Benchmark for ferberite (FeWO4) (P2/c)

Density. Calculations give 7.46 g/cm³ with r2SCAN+U, 7.646 g/cm³ with r2SCAN, 7.776 g/cm³ with PBEsol, 7.7 g/cm³ with r2SCAN+rVV10, 7.52 g/cm³ with HSE06, 7.54 g/cm³ with r2SCAN+U+rVV10 and 7.48 g/cm³ with PBE. In the lab it is 7.51 g/cm³ (ferberite, 298 K), 7.4 g/cm³ (ferberite), 7.5 g/cm³ (ferberite, specific gravity) and 7.6 g/cm³ (ferberite).

Formation energy. Calculations give -2.089 eV/atom with r2SCAN+D4, -2.017 eV/atom with PBE0, -2.191 eV/atom with r2SCAN0, -1.811 eV/atom with PBEsol, -2.036 eV/atom with r2SCAN, corrected for spin-orbit coupling, -2.024 eV/atom with LDA, -2.042 eV/atom with PBE+U, -1.852 eV/atom with MS2, -1.769 eV/atom with PBE, -2.005 eV/atom with HSE06, -2.075 eV/atom with r2SCAN+rVV10, corrected for spin-orbit coupling, -2.128 eV/atom with vdW-DF2, -2.006 eV/atom with PET-OMATPES (a learned potential that was trained on r2SCAN), at its own relaxed structure and not DFT's and -2.046 eV/atom with r2SCAN. Measurements give -1155 kJ/mol, or -1.9951 eV/atom (formation enthalpy, 298 K) and -1155 kJ/mol, or -1.995 eV/atom (formation enthalpy, powder, 298.15 K).

Bulk modulus. Calculations give 162 GPa with r2SCAN. Experiment gives 136 GPa (powder, high-pressure XRD to 20 GPa).

Néel temperature. Calculations give 27 K with r2SCAN+U. In the lab it is 76 K (wolframite).

Volume. Calculations give 11.08 Å³/atom with r2SCAN0, 10.89 Å³/atom with r2SCAN+rVV10, 10.32 Å³/atom with LDA, 11.82 Å³/atom with vdW-DF2, 12.2 Å³/atom with RPBE, 11.18 Å³/atom with HSE06, 11.23 Å³/atom with PBE, 11.4 Å³/atom with LAK, 11.15 Å³/atom with r2SCAN+U+rVV10, 11.26 Å³/atom with PBE0, 10.8 Å³/atom with PBEsol, 10.79 Å³/atom with AM05, 10.81 Å³/atom with PET-OMATPES (a learned potential that was trained on r2SCAN), at its own relaxed structure and not DFT's and 10.99 Å³/atom with r2SCAN. In the lab it is 11.26 Å³/atom (diffraction), 11.25 Å³/atom (diffraction), 11.66 Å³/atom (diffraction) and 11.31 Å³/atom (diffraction).